First-principles data

[PET-OMat-S (machine-learned potential)] Pd₄ZnPb (P-6m2): formation enthalpy = -0.29 eV atom⁻¹
[SCAN] marcasite-type RuTe₂ (Pnnm) (remark: doubtful: it includes the strain energy of another functional's geometry): formation enthalpy = -0.41 eV atom⁻¹ [experiment: RuTe2 (pyrite type, Pa-3): formation enthalpy = -179 kJ/mol, or -0.618 eV/atom (298 K)]
[r²SCAN] In₆Se₇ (P2₁/m), under 2 GPa: atomic volume = 25.2 Å3/atom [experiment: In6Se7 (P21) at ambient pressure: volume = 25.55 Å³/atom (diffraction)]
[PET-OMAD-S (machine-learned potential)] C₃Si₂ (R3m), (0001)-plane biaxial strain: +1%: strain-induced change in total energy = 3.413 meV per atom, average in-plane stress (tensile positive) = 5.514 GPa
[r²SCAN] hcp Fe (remark: doubtful): atomic volume = 9.9 Å3/atom [experiment: Fe (Im-3m): volume = 11.64 Å³/atom (10 K, diffraction)]
[PBE+U] LaMnF6 (P42/mcm): unit-cell parameter a = 5.128 Å, c-axis lattice parameter = 8.435 Å
[PBEsol] FeCoB₂ (P2₁/m), uniaxial strain ε = +4.5% along [001]: DOS within ~0.2 eV of EF = 0.656 states/eV per atom, spin polarisation in the vicinity of the Fermi level = -64.80 %, largest single-site spin moment (m_max) = 1.103 μ_B, uniaxial stress (tension positive) = 10.60 GPa
[PET-OMAD-S (machine-learned potential)] PbO, atomically thin sheet, ΔL/L0 = +2.4% along the in-plane direction orthogonal to a shortest lattice vector, other dimensions clamped: strain-induced change in total energy = 1.098 meV per atom, uniaxial stress as force per unit width (positive for tension) = 0.434 N/m
[PET-OMAD-S (machine-learned potential)] ZnGeN₂ (P3m1), uniaxial strain ε = +2.4% along [11-20]: atomic volume = 11.6 Å3/atom [experiment: unstrained ZnGeN2 (Pna21): volume = 11.40 Å³/atom (diffraction)]
[HSE06@PBE] HgAs₂O₆ (P-31m), (0001)-plane biaxial strain: +0.75%: calculated minimum direct energy gap = 3.159 eV
[PBE] Cu₆PbSb (P4/mmm), in the Ni₆PbSb lattice: calculated band gap Eg = 0.00 eV
[LDA] BiSe (P6₃mc) (remark: doubtful: it includes the strain energy of another functional's geometry): formation enthalpy = 0.01 eV atom⁻¹ [experiment: BiSe (P-3m1): formation enthalpy = -44 kJ/mol, or -0.228 eV/atom (298.15 K, solution calorimetry)]
[r2SCAN+D3(BJ)] 2H delafossite CuGaO₂: minimum optical phonon frequency ω_min at the Γ point (imaginary modes negative) = 51.75 1/cm, mean high-frequency relative permittivity = 5.491, directionally averaged long-wavelength refractive index = 2.343
[HSE06] Ca₂Cr₂O₅ (Pbam), (001)-plane biaxial strain: -2% (remark: not the ground state): largest single-site spin moment (m_max) = 2.829 μ_B
[RPBE] MnFeCo2Ni4 (Pmm2), +1% biaxial strain in the (010) plane: magnetic moment = 1.48 μB/atom
[PBE] KBiHf₂O₆ (Amm2), initial symmetry: Cm (No. 8): ρ_calc = 7.985 g/cm³, avg. NN distance rNN = 2.155 Å, unit-cell parameter a = 8.337 Å, b-axis lattice constant = 5.833 Å, c-axis lattice parameter = 5.996 Å, shortest interatomic distance involving Bi = 2.170 Å